* Be3 Pb4 S3 Se4 (R3m, no. 160): HSE06 calculated lowest direct band-gap energy E_dir 1.933 eV
* Ru4Co2PdNi (Amm2): LDA total magnetic moment per atom 0.37 μB per atom
* Cd1 Hg3 S4 (P-43m, no. 215): GW (G0W0@HSE06) calculated lowest direct band-gap energy E_dir 0.704 eV, median energy of optical excitations 4.375 eV
* Na1 O3 Ta1 (Cmmm, no. 65): HSE06 calculated lowest direct band-gap energy E_dir 4.444 eV, harmonic average of the effective mass of holes over crystal directions 1.962 m0; vs measured: Na1 O3 Ta1 (orthorhombic, Pnma): band gap 4.1 eV (direct)
* Ge4 Hf1 Ru4 Zr2 (Immm, no. 71): PBEsol incompressibility 195 GPa
* Ta2Co2SiGe (Pm), on the lattice of Ta2Pt2SiGe: HSE06 D(E) averaged from about 0.2 eV below to about 0.2 eV above EF 0.559 states/eV per atom
* Ca2 O6 Ru1 Y1 (C2/m, no. 12): HSE06 (remark: not the ground state) calculated bandgap 2.14 eV
* W2Mo8AlNi (P-1): r2SCAN+rVV10 average volume per atom 15.1 Å3/atom
* n-decane (C₁₀H₂₂): BEEF-vdW calculated bandgap 6.92 eV
* Al2 Co6 Mg3 Si1 (Immm, no. 71), P = 1.5 GPa: HSEsol calculated bandgap 0.00 eV
* F4 Si1 (C2/c, no. 15): r2SCAN+D3(BJ) average volume per atom 13.6 Å3/atom; vs measured: F4 Si1 (I-43m): volume 15.83 Å³/atom (diffraction)
* Al1 Ga1 In2 Pt12 (I4/mmm, no. 139): r2SCAN D(E) averaged from about 0.4 eV below to about 0.4 eV above EF 0.601 states/eV per atom